First-principles data

| compound | space group | case | method | result | observed |
|---|---|---|---|---|---|
| monoclinic ZrWO5 | C2 | ordered, space group C2 | DFT-PBE | energy of formation -2.65 eV/atom | - |
| trigonal Ga2AlP2Sb | P3m1 | in the Ga2AlAs2Sb lattice | PET-MAD-S 1.6 (machine-learned potential) | elastic constant C44 35.36 GPa; Poisson's ratio (Hill average) 0.193; longitudinal speed of sound in a polycrystal 5.037 km/s; transverse speed of sound in a polycrystal 3.107 km/s; elastic Debye temperature 349.8 K | - |
| orthorhombic InGaPSb | Pmm2 | - | DFT-PBE | energy of formation -0.16 eV/atom | - |
| orthorhombic SnSi2O6 | C222 | - | MACE-MPA-0 (machine-learned potential) | volume 16.5 Å³/atom | - |
| orthorhombic TiV2NbO8 | Pmmm | +1.6% [100] uniaxial strain | DFT (LDA) | density of states within about 0.4 eV of the Fermi level 0.530 states/eV per atom; spin polarisation near the Fermi level 74.70 %; largest spin moment on one atom 1.274 μB | - |
| orthorhombic H2SeO4 | P212121 | +0.5% [010] uniaxial strain | r2SCAN+D3(BJ) | volume 10.9 Å³/atom | unstrained H2SeO4 (P212121): volume 11.54 Å³/atom (diffraction) |
| hexagonal TiOsP | P-62m | -3% (10-10) biaxial strain | vdW-DF2 | energy relative to the unstrained cell 29.93 meV/atom; mean in-plane stress, positive in tension -11.24 GPa | - |
| delafossite CuScO2 | R-3m | - | SCAN | calculated band gap 2.49 eV | optical gap 3.88 eV (3-layer polytype, powder, UV-vis absorption spectra) |
| rutile HfO2 | - | - | DFT-PBE | hole mass (harmonic mean over directions) 2.005 m_e | - |
| tetragonal EuSnO2Cl2 | P4mm | - | DFT-PBE | net moment 1.08 μB/atom | - |
| InGa3P4 | Cm | +3.6% biaxial strain in the (100) plane, other dimensions held | PET-MAD-S 1.6 (machine-learned potential) | energy relative to the unstrained cell 29.64 meV/atom; mean in-plane stress, positive in tension 5.717 GPa | - |
| orthorhombic TaNbP2 | Imm2 | -0.8% (001) biaxial strain | DFT-PBE | lowest optical phonon at the zone centre (negative if imaginary) 160.0 cm⁻¹ | - |
| tetragonal NaZn2Ge2 | I4/mmm | +2% [001] uniaxial strain | PBE+D3(BJ) | volume 19.2 Å³/atom | - |
| orthorhombic BaCaZr2O6 | Amm2 | - | HSE06@PBE | calculated band gap 5.29 eV | - |
| rhombohedral GaAlSb2 | R3m | -1% (0001) biaxial strain | DFT (LDA) | lattice constant a 4.251 Å; lattice constant c 21.15 Å; density 5.121 g/cm³; mean distance to the nearest neighbour 2.613 Å; shortest distance from Al to its first shell of neighbours 2.615 Å; longest distance from Al to its first shell of neighbours 2.640 Å | - |
| Bi2SeTe2 | R3m | - | PET-OMAD-S+D3(BJ) (machine-learned potential) | energy of formation -0.26 eV/atom | Bi2SeTe2 (R-3m): formation enthalpy -102 kJ/mol (at 298 K, by electromotive force measurements) |